Calculated properties

1. CGeLaMn2Si (P4mm): DFT-r2SCAN second-order elastic constant C13 43.40 GPa, second-order elastic constant C33 179.7 GPa, second-order elastic constant C44 69.11 GPa, highest spin magnetic moment among all atomic sites 3.001 Bohr magnetons, isotropic Poisson ratio (VRH) 0.193, longitudinal wave speed cL in a polycrystal 5.502 km s⁻¹
2. GaCu2Ag (P4/mmm), on the lattice of AuCu2Ag: DFT-HSE06 second-order elastic constant C13 82.89 GPa, second-order elastic constant C33 89.07 GPa, second-order elastic constant C44 59.05 GPa, isotropic Poisson ratio (VRH) 0.373, longitudinal wave speed cL in a polycrystal 3.685 km s⁻¹, shear sound speed (polycrystalline) 1.657 km s⁻¹
3. Cd2MnZn4 (I4/mmm): DFT-PBEsol (remark: not the ground state) second-order elastic constant C13 77.39 GPa, second-order elastic constant C33 151.8 GPa, second-order elastic constant C44 67.19 GPa, highest spin magnetic moment among all atomic sites 0.333 Bohr magnetons, isotropic Poisson ratio (VRH) 0.277, longitudinal wave speed cL in a polycrystal 4.621 km s⁻¹
4. CuGa2Ta (P4/mmm): DFT-PBEsol second-order elastic constant C13 114.8 GPa, second-order elastic constant C33 265.0 GPa, second-order elastic constant C44 87.07 GPa, isotropic Poisson ratio (VRH) 0.284, longitudinal wave speed cL in a polycrystal 4.972 km s⁻¹, shear sound speed (polycrystalline) 2.732 km s⁻¹
5. Ni8Mg (I4/mmm), on the lattice of Ni8Al: DFT-r2SCAN second-order elastic constant C13 168.7 GPa, second-order elastic constant C33 290.9 GPa, second-order elastic constant C44 143.7 GPa, highest spin magnetic moment among all atomic sites 0.644 Bohr magnetons, isotropic Poisson ratio (VRH) 0.294, longitudinal wave speed cL in a polycrystal 6.332 km s⁻¹
6. MgPb5S3Se3 (P4/mmm): DFT-r2SCAN second-order elastic constant C13 14.84 GPa, second-order elastic constant C33 109.4 GPa, second-order elastic constant C44 9.83 GPa, isotropic Poisson ratio (VRH) 0.300, longitudinal wave speed cL in a polycrystal 3.387 km s⁻¹, shear sound speed (polycrystalline) 1.811 km s⁻¹
7. BiCuO2 (R-3m): GAM second-order elastic constant C13 72.17 GPa, second-order elastic constant C33 174.9 GPa, second-order elastic constant C44 12.17 GPa, isotropic Poisson ratio (VRH) 0.379, longitudinal wave speed cL in a polycrystal 4.158 km s⁻¹, shear sound speed (polycrystalline) 1.839 km s⁻¹
8. BeRbSb (P63/mmc): DFT-r2SCAN second-order elastic constant C13 7.69 GPa, second-order elastic constant C33 51.62 GPa, second-order elastic constant C44 15.15 GPa, isotropic Poisson ratio (VRH) 0.203, longitudinal wave speed cL in a polycrystal 4.020 km s⁻¹, shear sound speed (polycrystalline) 2.455 km s⁻¹
9. Pu5Si3 (I4/mcm): DFT-PBEsol second-order elastic constant C13 34.51 GPa, second-order elastic constant C33 118.9 GPa, second-order elastic constant C44 2.27 GPa, highest spin magnetic moment among all atomic sites 4.920 Bohr magnetons, isotropic Poisson ratio (VRH) 0.401
10. AlNi (R-3m): DFT-r2SCAN second-order elastic constant C13 90.80 GPa, second-order elastic constant C33 362.8 GPa, second-order elastic constant C44 70.46 GPa, isotropic Poisson ratio (VRH) 0.310, longitudinal wave speed cL in a polycrystal 6.588 km s⁻¹, shear sound speed (polycrystalline) 3.458 km s⁻¹ [experiment: AlNi (Pm-3m): Poisson's ratio = 0.318 (ultrasonic pulse-echo)]
11. Ni5PdPt4 (P4/mmm): DFT (LDA) second-order elastic constant C13 206.8 GPa, second-order elastic constant C33 292.1 GPa, second-order elastic constant C44 138.6 GPa, highest spin magnetic moment among all atomic sites 0.651 Bohr magnetons, MAE per atom (> 0 for easy axis) 0.520 meV per atom, Ku 6.695 MJ/m³
12. Ge2Mg (R-3m): DFT (LDA) second-order elastic constant C13 37.40 GPa, second-order elastic constant C33 88.67 GPa, second-order elastic constant C44 22.81 GPa, isotropic Poisson ratio (VRH) 0.288, longitudinal wave speed cL in a polycrystal 4.506 km s⁻¹, shear sound speed (polycrystalline) 2.460 km s⁻¹
13. SnAl2C (R-3m): DFT-PBEsol second-order elastic constant C13 45.34 GPa, second-order elastic constant C33 201.7 GPa, second-order elastic constant C44 16.90 GPa, isotropic Poisson ratio (VRH) 0.313
14. Mo2ZnC (R-3m): DFT-PBEsol second-order elastic constant C13 152.9 GPa, second-order elastic constant C33 269.5 GPa, second-order elastic constant C44 62.17 GPa, isotropic Poisson ratio (VRH) 0.315, longitudinal wave speed cL in a polycrystal 5.874 km s⁻¹, shear sound speed (polycrystalline) 3.055 km s⁻¹
15. Co2Fe9Ni (P4/mmm): DFT-PBEsol second-order elastic constant C13 173.5 GPa, second-order elastic constant C33 302.9 GPa, second-order elastic constant C44 142.6 GPa, highest spin magnetic moment among all atomic sites 2.609 Bohr magnetons, isotropic Poisson ratio (VRH) 0.295, longitudinal wave speed cL in a polycrystal 6.347 km s⁻¹
16. BrNTi (R-3m), with the lattice vectors of ZrNBr: DFT (LDA) (remark: doubtful: the result may have an error that comes from the set-up or the analysis) second-order elastic constant C13 -5.36 GPa
17. Al5As4Bi (I-4): DFT-PBEsol second-order elastic constant C13 49.27 GPa, second-order elastic constant C33 97.56 GPa, second-order elastic constant C44 45.83 GPa, isotropic Poisson ratio (VRH) 0.271, longitudinal wave speed cL in a polycrystal 5.075 km s⁻¹, shear sound speed (polycrystalline) 2.845 km s⁻¹
18. Ti2C (P-3m1): DFT-PBEsol second-order elastic constant C13 48.93 GPa, second-order elastic constant C33 261.5 GPa, second-order elastic constant C44 25.40 GPa, isotropic Poisson ratio (VRH) 0.301
19. FeGaV (I4mm): HSEsol second-order elastic constant C13 172.0 GPa, second-order elastic constant C33 284.4 GPa, second-order elastic constant C44 63.76 GPa, isotropic Poisson ratio (VRH) 0.320, longitudinal wave speed cL in a polycrystal 6.463 km s⁻¹, shear sound speed (polycrystalline) 3.326 km s⁻¹
20. CoMnSi2Ti (I-4m2): DFT (LDA) second-order elastic constant C13 165.9 GPa, second-order elastic constant C33 280.3 GPa, second-order elastic constant C44 76.75 GPa, highest spin magnetic moment among all atomic sites 1.508 Bohr magnetons, MAE per atom (> 0 for easy axis) 0.027 meV per atom, Ku 0.345 MJ/m³
21. Al3NiTi2 (R-3m), with the lattice vectors of Hf2NiAl3: DFT-PBEsol second-order elastic constant C13 41.59 GPa, second-order elastic constant C33 194.3 GPa, second-order elastic constant C44 73.82 GPa, highest spin magnetic moment among all atomic sites 0.182 Bohr magnetons, isotropic Poisson ratio (VRH) 0.172, longitudinal wave speed cL in a polycrystal 6.904 km s⁻¹
22. AlCo3Sc2 (P63/mmc), with the lattice vectors of Sc2Co3In: DFT-r2SCAN second-order elastic constant C13 38.91 GPa, second-order elastic constant C33 118.3 GPa, second-order elastic constant C44 11.26 GPa, highest spin magnetic moment among all atomic sites 1.788 Bohr magnetons, isotropic Poisson ratio (VRH) 0.329
23. ordered CdS0.5Se0.25Te0.25 (P-4m2): DFT-PBEsol second-order elastic constant C13 47.39 GPa, second-order elastic constant C33 64.34 GPa, second-order elastic constant C44 21.60 GPa, isotropic Poisson ratio (VRH) 0.366, longitudinal wave speed cL in a polycrystal 3.721 km s⁻¹, shear sound speed (polycrystalline) 1.710 km s⁻¹
24. FeMn3Pt4 (I4/mmm), with the lattice vectors of Ni4Mn3Fe: DFT-r2SCAN (remark: doubtful: it relaxed to a cell whose proportions differ from the given one's by over 8%) second-order elastic constant C13 421.4 GPa, second-order elastic constant C33 467.1 GPa, second-order elastic constant C44 203.8 GPa, highest spin magnetic moment among all atomic sites 3.885 Bohr magnetons, isotropic Poisson ratio (VRH) 0.400, longitudinal wave speed cL in a polycrystal 5.580 km s⁻¹